compound & symmetry & case & theory & remark & result & expt. \\
\hline
Ta$_{6}$C$_{5}$Si & C2/m, #12 & (100) slab, 4.9 Å slab & DFT-PBE & doubtful & near-Fermi-level density of states (DOS, window half-width ≈ 0.2 eV) 0.356 states/eV per atom & - \\
ZrMoP$_{2}$ & P$\bar{6}$m2, #187 & - & DFT-PBE & doubtful & near-Fermi-level density of states (DOS, window half-width ≈ 0.2 eV) 0.190 states/eV per atom & - \\
PtNiGe$_{2}$ & Pmc2$_{1}$, #26 & (010) slab, 17.9 Å slab & DFT-PBE & - & near-Fermi-level density of states (DOS, window half-width ≈ 0.2 eV) 0.445 states/eV per atom & - \\
Zr$_{2}$PtZn & P4mm, #99 & (110) slab, 7.1 Å slab & DFT-PBEsol & - & near-Fermi-level density of states (DOS, window half-width ≈ 0.2 eV) 0.811 states/eV per atom & - \\
TiP-type ZrAs & P63/mmc & (11-20) surface, 3.8 Å film & DFT-r2SCAN & - & near-Fermi-level density of states (DOS, window half-width ≈ 0.2 eV) 0.483 states/eV per atom & - \\
TiIrSi$_{2}$ & Pmn2$_{1}$, #31 & (100) slab, 7.8 Å slab & DFT-PBEsol & - & near-Fermi-level density of states (DOS, window half-width ≈ 0.2 eV) 0.570 states/eV per atom & - \\
TaW & Cmmm, #65 & (100) slab, 9.7 Å slab & DFT-r2SCAN & - & near-Fermi-level density of states (DOS, window half-width ≈ 0.2 eV) 1.158 states/eV per atom & - \\
Ni$_{3}$Sn$_{4}$ & C2/m, #12 & (001) slab, 15.0 Å slab & DFT-PBE & - & near-Fermi-level density of states (DOS, window half-width ≈ 0.2 eV) 0.561 states/eV per atom & - \\
Mn2STe & R3m & (11-20) surface, 6.3 Å film & DFT-PBEsol & - & near-Fermi-level density of states (DOS, window half-width ≈ 0.2 eV) 0.484 states/eV per atom; spin polarization around the Fermi energy 70.25 %; maximum site-projected spin moment 4.674 μB & - \\
HfNiGe$_{2}$ & Pmn2$_{1}$, #31 & - & DFT-PBE & - & near-Fermi-level density of states (DOS, window half-width ≈ 0.2 eV) 0.382 states/eV per atom & - \\
Co$_{2}$HfSi$_{2}$ & I4/mmm, #139 & (100) slab, 5.5 Å slab & DFT-PBEsol & - & near-Fermi-level density of states (DOS, window half-width ≈ 0.2 eV) 0.991 states/eV per atom & - \\
AlB2P2As & P3m1 & (11-20) surface, 5.0 Å film & DFT-r2SCAN & - & near-Fermi-level density of states (DOS, window half-width ≈ 0.2 eV) 0.309 states/eV per atom & - \\
Ni & Fm-3m & (111) surface, 8.0 Å film & DFT-PBEsol & - & near-Fermi-level density of states (DOS, window half-width ≈ 0.2 eV) 1.742 states/eV per atom; spin polarization around the Fermi energy -80.34 %; maximum site-projected spin moment 0.726 μB & - \\
W₂ReS₆ (tungsten rhenium sulfide) & #8 & ultrathin sheet, 2 layers & PBE+D3(BJ) & - & near-Fermi-level density of states (DOS, window half-width ≈ 0.2 eV) 0.482 states/eV per atom & - \\
CuAl$_{3}$ & Pm$\bar{3}$m, #221 & - & DFT-PBE & - & near-Fermi-level density of states (DOS, window half-width ≈ 0.2 eV) 0.352 states/eV per atom; average Fermi velocity 12.88 10⁵ m/s & - \\
WC-type VN & - & (11$\bar{2}$0) slab, 4.1 Å slab & DFT-PBE & - & near-Fermi-level density of states (DOS, window half-width ≈ 0.2 eV) 1.079 states/eV per atom & - \\
Au$_{3}$Bi & Pmmn, #59 & (100) slab, 6.8 Å slab & DFT-PBE & doubtful & near-Fermi-level density of states (DOS, window half-width ≈ 0.2 eV) 0.407 states/eV per atom & - \\
MoPI & P6$_{3}$mc, #186 & 2D form, 3-layer stack & DFT (LDA) & - & near-Fermi-level density of states (DOS, window half-width ≈ 0.2 eV) 0.394 states/eV per atom & - \\
rocksalt AlAs & Fm$\bar{3}$m, #225 & (001) slab, 8.0 Å slab & PBE+D3(BJ) & - & near-Fermi-level density of states (DOS, window half-width ≈ 0.2 eV) 0.542 states/eV per atom & - \\
Ru$_{2}$CuAl$_{6}$ & C2/m, #12 & (100) slab, 16.7 Å slab & WC & - & near-Fermi-level density of states (DOS, window half-width ≈ 0.2 eV) 0.320 states/eV per atom & - \\
Sc & - & thin film exposing the (111) face, film thickness ~8 Å & DFT-PBE & - & near-Fermi-level density of states (DOS, window half-width ≈ 0.2 eV) 2.412 states/eV per atom & - \\
Co & Fm$\bar{3}$m, #225 & - & PW91 & - & near-Fermi-level density of states (DOS, window half-width ≈ 0.2 eV) 1.115 states/eV per atom; average Fermi velocity 3.855 10⁵ m/s; spin polarization around the Fermi energy -73.75 %; maximum site-projected spin moment 1.626 μB & Co (cubic close-packed (fcc), nanocrystalline, Fm-3m): ordered moment 1.8 μB (film, 21.6 nm, for Co, 300 K, SQUID magnetometry) \\
Sr2LaTaAs4 & C2/m & - & DFT-PBE & - & near-Fermi-level density of states (DOS, window half-width ≈ 0.2 eV) 0.206 states/eV per atom & - \\
Ti2HfCN2 & I4/mmm & (110) surface, 8.8 Å film & DFT-PBE & - & near-Fermi-level density of states (DOS, window half-width ≈ 0.2 eV) 0.298 states/eV per atom & - \\
Mo$_{3}$CrN$_{4}$ & P$\bar{6}$m2, #187 & (11$\bar{2}$0) slab, 4.2 Å slab & DFT-r2SCAN & doubtful & near-Fermi-level density of states (DOS, window half-width ≈ 0.2 eV) 0.406 states/eV per atom & - \\
fluorite-type CoSi$_{2}$ & - & (110) slab, 11.4 Å slab & DFT-PBEsol & - & near-Fermi-level density of states (DOS, window half-width ≈ 0.2 eV) 0.477 states/eV per atom & - \\
α-ZrPt & - & (001) slab, 12.8 Å slab & DFT-PBEsol & - & near-Fermi-level density of states (DOS, window half-width ≈ 0.2 eV) 0.717 states/eV per atom & - \\
NaCl-type ScP & - & (001) slab, 10.5 Å slab & vdW-DF-cx & - & near-Fermi-level density of states (DOS, window half-width ≈ 0.2 eV) 0.129 states/eV per atom & - \\
GeIn$_{2}$Te$_{4}$ & R3m, #160 & 2D form, number of layers: 1 & r2SCAN+rVV10 & - & near-Fermi-level density of states (DOS, window half-width ≈ 0.2 eV) 0.218 states/eV per atom & - \\
Tl$_{2}$VCS & P$\bar{6}$m2, #187 & - & PW91 & - & near-Fermi-level density of states (DOS, window half-width ≈ 0.2 eV) 0.538 states/eV per atom; spin polarization around the Fermi energy 67.59 % & - \\
Co4SiGe & P21/m & (010) surface, 3.7 Å film & DFT-PBEsol & - & near-Fermi-level density of states (DOS, window half-width ≈ 0.2 eV) 1.322 states/eV per atom; spin polarization around the Fermi energy -50.91 %; maximum site-projected spin moment 1.369 μB & - \\
Fe$_{4}$Co & I4/m, #87 & - & DFT (LDA) & - & near-Fermi-level density of states (DOS, window half-width ≈ 0.2 eV) 0.554 states/eV per atom; spin polarization around the Fermi energy 0.28 %; maximum site-projected spin moment 2.530 μB & - \\